{"compound": "Ba2LaNbS6", "space_group": "C2/m, #12", "method": "DFT (PBE)", "first-shell ⟨d⟩ at the S site [Å]": 2.463}
{"compound": "NiAg", "space_group": "Cmmm, #65", "method": "MACE-MPA-0 (machine-learned potential)", "cell volume per atom [Å^3/atom]": 15}
{"compound": "LiCoSc2", "space_group": "Fm-3m, #225", "method": "WC", "cell volume per atom [Å^3/atom]": 16}
{"compound": "NiCuAl2", "space_group": "P2/m", "method": "EAM (force field)", "remark": "doubtful: it relaxed to a cell whose proportions differ from the given one's by over 8%; without LO-TO splitting", "highest optical phonon frequency at Γ [cm-1]": 342}
{"compound": "PtCu3", "space_group": "P4/mmm", "method": "DFT-LDA", "cell volume per atom [Å^3/atom]": 12}
{"compound": "WReO6", "space_group": "P4/mbm", "method": "DFT (PBEsol)", "unit-cell parameter a [Å]": 5.335, "unit cell dimension c [Å]": 7.582, "crystal density [g/cm³]": 7.173, "mean nearest-neighbour (NN) spacing [Å]": 1.888}
{"compound": "FeCoNi6", "space_group": "R-3m, #166", "method": "MEAM (force field)", "lowest zone-centre optic mode frequency (negative when imaginary) [cm-1]": 97.50}
{"compound": "Na2Ag2SeTe", "space_group": "P4mm", "method": "PBE+D3", "remark": "without LO-TO splitting", "highest optical phonon frequency at Γ [cm-1]": 196}
{"compound": "FeAlBO4", "space_group": "Pnma, #62", "method": "r2SCAN meta-GGA", "maximum atom-resolved spin moment [μ_B]": 3.650}
{"compound": "ErNiSi", "space_group": "Pnma, #62", "method": "DFT (PBE)", "unit-cell parameter a [Å]": 6.788, "cell parameter along the b axis [Å]": 4.136, "unit cell dimension c [Å]": 7.110, "observed": "b = 4.14, c = 7.16 Å (polycrystal, 295 K, powder X-ray diffraction, on the paper's own axes)"}
{"compound": "thortveitite-type Mg2As2O7", "method": "DFT (PBEsol)", "mean high-frequency relative permittivity": 3.249, "static refractive index n(0) averaged over directions": 1.803}
{"compound": "KLaTi2O6", "space_group": "P4/mmm, #123", "system": "+2% biaxial strain in (001), no Poisson relaxation", "method": "DFT-LDA", "E(ε) − E(0) [meV atom⁻¹]": 12.89, "⟨σ_∥⟩ (tension positive) [GPa]": 9.007}
{"compound": "InGa3Se4", "space_group": "P3m1, #156", "method": "DFT-LDA", "remark": "doubtful: it includes the strain energy of another functional's geometry", "ΔH_f [eV atom⁻¹]": -0.5}
{"compound": "WC", "space_group": "P63mc, #186", "system": "-1% equibiaxial strain in (0001)", "method": "r2SCAN meta-GGA", "density of states within about 0.2 eV of the Fermi energy [states/eV per atom]": 0.397, "E(ε) − E(0) [meV atom⁻¹]": 1.768, "⟨σ_∥⟩ (tension positive) [GPa]": -2.266}
{"compound": "GeBi2Te4", "system": "sheet", "method": "HSE06 hybrid DFT", "calculated minimum vertical band gap [eV]": 1.502}
{"compound": "WSTe", "space_group": "R3m", "method": "MACE-MPA-0 (machine-learned potential)", "remark": "doubtful: it includes the strain energy of another functional's geometry", "ΔH_f [eV atom⁻¹]": -0.4}
{"compound": "W2MoO9", "space_group": "Cmmm, #65", "method": "PET-OMat-S (machine-learned potential)", "lowest zone-centre optic mode frequency (negative when imaginary) [cm-1]": -323.7}
{"compound": "Sr2BiAsO6", "space_group": "I4/m, #87", "system": "-4.5% equibiaxial strain in (001)", "method": "DFT (PBEsol)", "calculated minimum vertical band gap [eV]": 2.380}
{"compound": "HfTe2", "space_group": "P-3m1, #164", "method": "r2SCAN+rVV10", "density of states within about 0.2 eV of the Fermi energy [states/eV per atom]": 0.147}
{"compound": "Hf8Si7Ge", "space_group": "C2/m, #12", "method": "DFT (PBEsol)", "crystal density [g/cm³]": 10.25, "mean nearest-neighbour (NN) spacing [Å]": 2.691, "cell parameter along the b axis [Å]": 7.719, "unit cell dimension c [Å]": 8.560, "conventional unit-cell parameter β [°]": 117.8, "mean Hf-site bond distance (CN = 12) [Å]": 2.928}
{"compound": "Cr4CN3", "space_group": "Cmmm, #65", "method": "DFT (PBE)", "net magnetic moment μ [μB per atom]": 0.8}
{"compound": "Ga2SSe2", "space_group": "P3m1, #156", "system": "at 3 gigapascals", "method": "revPBE+D3(BJ)", "density of states within about 0.2 eV of the Fermi energy [states/eV per atom]": 0.247}
{"compound": "hexagonal close-packed Ti", "system": "ε_[1-100] = +0.5%, uniaxial", "method": "MEAM (force field)", "E(ε) − E(0) [meV atom⁻¹]": 0.167, "σ_uniaxial (tensile > 0) [GPa]": 0.607}
{"compound": "CSi3", "space_group": "P3m1, #156", "method": "GFN1-xTB (tight binding)", "cell volume per atom [Å^3/atom]": 16}